CsHF2 (I4/mcm): theory against experiment

Lattice constant c
- calculated, LDA: 7.514 Å
- measured: 7.84 Å (α, 313 K)

Formation energy
- calculated, SevenNet-0 (machine-learned potential): -2.273 eV/atom
- calculated, PBE+D3: -2.522 eV/atom
- calculated, LDA: -2.518 eV/atom
- measured: -923.9 kJ/mol, or -2.394 eV/atom (formation enthalpy, 298.15 K, evaluated thermochemical table)
- measured: -904.2 kJ/mol, or -2.343 eV/atom (formation enthalpy, 298 K)
- measured: -903.9 kJ/mol, or -2.342 eV/atom (formation enthalpy, 298.15 K)
- measured: -219.5 kcal/mol, or -2.38 eV/atom (formation enthalpy, 298 K)

Lattice constant a
- calculated, LDA: 5.922 Å
- measured: 6.14 Å (α, 313 K)

Density
- calculated, LDA: 4.333 g/cm³
- measured: 3.86 g/cm³ (tetragonal, 298 K)